monoclinic Co₂NiSi₃P₆ (C2, no. 5) by MACE-MPA-0 (machine-learned potential) (remark: without LO-TO splitting) → maximum zone-center phonon frequency (no LO-TO splitting) 363 1/cm
Zn2SnSiN4 (I-4), +1% biaxial strain in the (001) plane by r2SCAN (remark: without LO-TO splitting) → maximum zone-center phonon frequency (no LO-TO splitting) 791 1/cm
orthorhombic InGaO₃ (Cmc2₁, no. 36) by rVV10 (remark: without LO-TO splitting) → maximum zone-center phonon frequency (no LO-TO splitting) 668 1/cm
hexagonal ordered Mg₀.₅Zn₁.₅Cu (P6/mmm, no. 191) by PBEsol (remark: without LO-TO splitting) → maximum zone-center phonon frequency (no LO-TO splitting) 306 1/cm
rhombohedral ordered Rb₀.₈Li₀.₂I (R3̄m, no. 166) by MACE-MPA-0 (machine-learned potential) (remark: without LO-TO splitting) → maximum zone-center phonon frequency (no LO-TO splitting) 209 1/cm
cubic indium nitride (InN) (F4̄3m, no. 216) by PET-OMat-S (machine-learned potential) (remark: without LO-TO splitting) → maximum zone-center phonon frequency (no LO-TO splitting) 434 1/cm; vs experiment: InN (F-43m): highest zone-centre phonon 457 cm⁻¹ (film, Raman scattering)
Mg6S5Se (P-3m1) by PBEsol (remark: without LO-TO splitting) → maximum zone-center phonon frequency (no LO-TO splitting) 385 1/cm
rhombohedral Be₂Zn₃SSe₄ (R3m, no. 160) by PBEsol (remark: without LO-TO splitting) → maximum zone-center phonon frequency (no LO-TO splitting) 546 1/cm
Cs2Mg4Se3S (Amm2) by r2SCAN (remark: without LO-TO splitting) → maximum zone-center phonon frequency (no LO-TO splitting) 370 1/cm
orthorhombic TaAg₂ (Cmcm, no. 63) by PBEsol (remark: without LO-TO splitting) → maximum zone-center phonon frequency (no LO-TO splitting) 185 1/cm
cubic PdAlSn (F4̄3m, no. 216) by PBEsol (remark: without LO-TO splitting) → maximum zone-center phonon frequency (no LO-TO splitting) 213 1/cm
orthorhombic BiMoN₃ (Cmcm, no. 63) by HISS (remark: without LO-TO splitting) → maximum zone-center phonon frequency (no LO-TO splitting) 977 1/cm
orthorhombic CsNa₂Bi (Pmmn, no. 59), under 6 GPa pressure by PBEsol (remark: doubtful: the result may have an error that comes from the set-up or the analysis; without LO-TO splitting) → maximum zone-center phonon frequency (no LO-TO splitting) 192 1/cm
rhombohedral NaLi₄NBr₂ (R3̄m, no. 166) by HSE06 (remark: without LO-TO splitting) → maximum zone-center phonon frequency (no LO-TO splitting) 691 1/cm
rhombohedral TiInSeS (R3m, no. 160) by PBEsol (remark: without LO-TO splitting) → maximum zone-center phonon frequency (no LO-TO splitting) 358 1/cm
trigonal In₃NSb₂ (P3m1, no. 156) by PBEsol (remark: without LO-TO splitting) → maximum zone-center phonon frequency (no LO-TO splitting) 490 1/cm
Sn2Ge7Si3 (P3m1), +3% shear strain between [1-100] and [11-20] by PET-OMat-S (machine-learned potential) (remark: without LO-TO splitting) → maximum zone-center phonon frequency (no LO-TO splitting) 429 1/cm
MgZrPtAg (F-43m) by PET-OMAD-S (machine-learned potential) (remark: without LO-TO splitting) → maximum zone-center phonon frequency (no LO-TO splitting) 258 1/cm
rhombohedral Pb₃ZnSTe₃ (R3m, no. 160) by PET-OMAD-S (machine-learned potential) (remark: without LO-TO splitting) → maximum zone-center phonon frequency (no LO-TO splitting) 319 1/cm
B2 PdCu (Pm-3m), at 8 GPa by PBEsol (remark: without LO-TO splitting) → maximum zone-center phonon frequency (no LO-TO splitting) 242 1/cm
LaPt3Al2 (P6/mmm) by HSE06 (remark: without LO-TO splitting) → maximum zone-center phonon frequency (no LO-TO splitting) 371 1/cm
Cd2Zn2TeS3 (Cm) by PBEsol (remark: without LO-TO splitting) → maximum zone-center phonon frequency (no LO-TO splitting) 303 1/cm
rhombohedral In₂Ga₃AsBi₄ (R3m, no. 160) by r2SCAN (remark: without LO-TO splitting) → maximum zone-center phonon frequency (no LO-TO splitting) 227 1/cm
AuNO2F6 (P2/m) by rVV10 (remark: without LO-TO splitting) → maximum zone-center phonon frequency (no LO-TO splitting) 2308 1/cm